{"formula": "tantalum vanadium nitride Ta₄VN₅", "sg": "P6̄m2", "xc": "PET-OMat-S (machine-learned potential)", "bulk modulus [GPa]": 331}
{"formula": "Sn₂PbSeTe₂", "sg": "P3m1", "xc": "PET-OMat-S (machine-learned potential)", "bulk modulus [GPa]": 29}
{"formula": "face-centered cubic Au", "xc": "r²SCAN", "bulk modulus [GPa]": 155, "measured": "bulk modulus = 167 GPa (fcc, ultrasonic)"}
{"formula": "TaGe", "sg": "P63/mmc", "xc": "r²SCAN", "bulk modulus [GPa]": 125}
{"formula": "cesium silver yttrium iodide Cs₂AgYI₆", "sg": "Fm3̄m", "xc": "SevenNet-l3i5 (machine-learned potential)", "bulk modulus [GPa]": 18}
{"formula": "ordered In₀.₅Al₀.₅P", "sg": "P3m1", "case": "lattice parameters set to GaAlP₂ values", "xc": "PET-MAD-S 1.6 (machine-learned potential)", "bulk modulus [GPa]": 122}
{"formula": "ordered ZnS₀.₅Te₀.₅", "sg": "R3m", "xc": "MACE-MPA-0 (machine-learned potential)", "bulk modulus [GPa]": 49}
{"formula": "cerium ruthenium aluminum oxide Ce₂RuAlO₆", "sg": "P4/mmm", "xc": "MACE-MPA-0 (machine-learned potential)", "bulk modulus [GPa]": 197}
{"formula": "barium cadmium phosphide BaCd₂P₂", "sg": "P3̄m1", "case": "lattice parameters set to BaCd₂As₂ values", "xc": "GGA-PBEsol", "bulk modulus [GPa]": 41}
{"formula": "cobalt zinc oxide CoZnO₂", "sg": "Cm", "xc": "rigid-ion Morse (force field)", "bulk modulus [GPa]": 134}
{"formula": "ZB GaAs", "xc": "GGA-PBE", "bulk modulus [GPa]": 60, "measured": "bulk modulus = 75 GPa (cubic)"}
{"formula": "Ge₁₁Sn", "sg": "P3m1", "xc": "GFN1-xTB (tight binding)", "bulk modulus [GPa]": 68}